First-principles data

## ZnCdSe$_2$ (space group P$\bar{4}$m2)
GGA-PBE results
formation energy referenced to the F$\bar{4}$3m phases of ZnSe and CdSe: 13.02 meV/atom

## AgAl (space group P$\bar{3}$m1)
r²SCAN results
intrinsic resistivity at 300 K: 8.4 μΩ cm

## collapsed tetragonal CaFe$_2$As$_2$ (space group I4/mmm)
LDA results
mean atomic volume: 15.2 A^3/atom

## MgGeO$_3$ ilmenite
LDA results
mean atomic volume: 9.5 A^3/atom
lab value: volume 9.67 Å³/atom (diffraction)